{"formula": "rutile HfO2", "sg": "P42/mnm", "case": "-3% biaxial strain in the (001) plane", "xc": "DFT (PBE)", "remark": "without LO-TO splitting", "ω_max(Γ) [cm-1]": 825, "lab value": "unstrained HfO2 (P21/c): highest zone-centre phonon = 773 cm⁻¹ (Raman scattering)"}
{"formula": "rhombohedral ordered In0.5GaAl0.5O3", "sg": "R3, rhombohedral", "case": "+1% uniaxial strain along [0001]", "xc": "DFT (PBEsol)", "strain energy per atom [meV per atom]": 0.708, "σ_uniaxial (tensile > 0) [GPa]": 2.537}
{"formula": "orthorhombic BiSbTe3", "sg": "Immm, orthorhombic", "xc": "DFT (r2SCAN)", "density of states within about 0.2 eV of the Fermi energy [states/eV per atom]": 0.636}
{"formula": "trigonal ordered W0.5Mo0.5SSe", "sg": "P3m1, trigonal", "case": "+1.5% biaxial strain in the (0001) plane, other dimensions held", "xc": "r²SCAN+rVV10", "remark": "doubtful: it includes the strain energy of another functional's geometry", "strain energy per atom [meV per atom]": -1.580}
{"formula": "hexagonal ordered Ba0.5Sr0.5MnO3", "sg": "P-6m2, hexagonal", "xc": "DFT (PBEsol)", "atomic volume [Å3/atom]": 12.9}
{"formula": "rhombohedral MoN2Nb", "sg": "R-3m, rhombohedral", "xc": "rev-vdW-DF2", "density of states within about 0.2 eV of the Fermi energy [states/eV per atom]": 0.683, "avg. Fermi velocity v_F [10⁵ m/s]": 5.299}
{"formula": "MgZn3S4", "sg": "Pm-3m", "case": "at 10 GPa", "xc": "DFT (PBEsol)", "atomic volume [Å3/atom]": 14.8}
{"formula": "hexagonal Co9ErIn2", "sg": "P63/mmc, hexagonal", "xc": "DFT (PBE)", "cell parameter a [Å]": 4.942, "length of lattice vector c [Å]": 15.68}
{"formula": "monoclinic HfN6Zr5", "sg": "C2/m, monoclinic", "xc": "DFT (PBE)", "remark": "doubtful: it includes the strain energy of another functional's geometry", "formation energy per atom [eV/atom]": -1.85}
{"formula": "tetragonal As4CsF13", "sg": "I-4, tetragonal", "xc": "PBE+D3(BJ)", "atomic volume [Å3/atom]": 17.1, "lab value": "volume = 17.10 Å³/atom (200 K, diffraction)"}
{"formula": "orthorhombic B2GaN2P", "sg": "Amm2, orthorhombic", "xc": "MACE-MPA-0 (machine-learned potential)", "remark": "doubtful: it includes the strain energy of another functional's geometry", "formation energy per atom [eV/atom]": -0.22}
{"formula": "SrAl2Si2", "sg": "P-3m1", "case": "+2% uniaxial strain along [0001]", "xc": "DFT (PBEsol)", "remark": "without LO-TO splitting", "ω_max(Γ) [cm-1]": 368}